Simulation summary

crystal, symmetry, case, method, theoretical band gap [eV], expt.
In2GaAl2P5, Cm, +2.25% biaxial strain in the (100) plane, HSE06@PBE, 2.10, -
tetragonal Ca6PSbCl6, P4/mmm, fixed Ca6PAsCl6 cell, DFT (LDA), 1.49, -
NbW3, P4/mmm, +4.5% shear strain between [100] and [001], DFT (LDA), 0.00, -
fluorite CdF2, -, at 8 GPa, HSE06@PBE, 5.30, CdF2 (Fm-3m) at ambient pressure: band gap = 8.0 eV (approximate value)
MoSe2, -, atomically thin sheet, HSE06@PBE, 1.98, -
rhombohedral ordered GaP0.25As0.75, R3m, under biaxial strain of +0.5% in the (0001) plane, PBEsol+D3, 0.43, "GaP0.25As0.75 (alloy, F-43m): band gap = 1.72 eV (film, photoluminescence)"
trigonal MoTiCN, P3m1, "(10-10) plane strained biaxially by -3.6%, remaining dimensions unchanged", DFT-PBEsol, 0.00, -
tetragonal ordered HgSe0.5Te0.5, P-4m2, fixed Cd2SeTe cell, mBJ, 0.00, -
orthorhombic Ti2N2O, Cmc2_1, "+2% [100] uniaxial strain, lateral dimensions fixed", LDA+U, 2.10, -
β-Sn3N4, P63/m, -, WC, 0.00, "Sn3N4 (γ, spinel, Fd-3m): band gap = 1.55 eV"
triclinic WZrO5, P1, -, PBE0, 4.05, -
monoclinic ordered Al0.25Ga0.75Te0.375Se0.375S0.25, Pm, at 1.5 GPa, HSE06@PBE, 1.35, -
La2Lu2N3F3, Pm, +1% biaxial strain in the (001) plane, HSEsol, 2.15, -
PtCd2, Fm-3m, -, MS2, 0.00, -
MgScAlO4, R3m, -, DFT-PBEsol, 4.22, -
Hf4SSe7, -, sheet, DFT-HSE06, 1.35, -
trigonal AlGaInP3, P3m1, under biaxial strain of +2% in the (0001) plane, revPBE, 1.09, -
monoclinic GaCd2CuS4, Cm, fixed CuCd2GaSe4 cell, DFT-PBE, 0.00, -
trigonal ZrS2, P-3m1, -, WC, 0.59, band gap = 1.68 eV (1T)
rhombohedral HgSrCl3, R3c, -, DFT-HSE06, 0.00, -
defect chalcopyrite Ga2HgS4, -, -, HSE06@PBE, 2.62, "band gap = 2.84 eV (defect chalcopyrite, 298 K)"
rhombohedral In2AlScO6, R3, under biaxial strain of +2.4% in the (10-10) plane, B3LYP, 4.36, -
hexagonal ordered W0.5Mo0.5Se2, P-6m2, -, DFT (LDA), 0.87, "W0.5Mo0.5Se2 (monolayer, P63/mmc): optical gap = 1.63 eV (monolayer, 12 K, photoluminescence)"
rhombohedral GaAgS2, R3m, -, HSE06@PBE, 1.49, GaAgS2 (I-42d): band gap = 2.62 eV (298 K)
trigonal ordered W0.75Mo0.25S0.5Se1.5, P3m1, "(0001) plane strained biaxially by +1.6%, remaining dimensions unchanged", HSE06@PBE, 0.81, -
tetragonal Ti2LaKO6, I-42m, -, DFT-PBEsol, 1.98, -
tetragonal AlLaO3, I4/mcm, -, HSE06@PBE, 5.24, "AlLaO3 (R-3c): band gap = 5.6 eV (single crystal, optical measurement)"
tetragonal TaYO4, P-4m2, -, HSE06@PBE, 4.42, TaYO4 (phase not stated): optical gap = 5.2 eV (luminescence excitation spectrum)
pyrophanite (MnTiO3), R-3, -, DFT-HSE06, 3.30, -
A-type Y2O3, -, -, revPBE, 4.14, "Y2O3 (cubic, Ia-3): band gap = 5.6 eV"
tetragonal ordered GaP0.6As0.4, I-4m2, -, DFT (LDA), 1.14, "GaP0.6As0.4 (alloy, F-43m): band gap = 2.1 eV (300 K)"
monoclinic Al8Ag2PtRu, C2, fixed RuPtCu2Al8 cell, revPBE, 0.00, -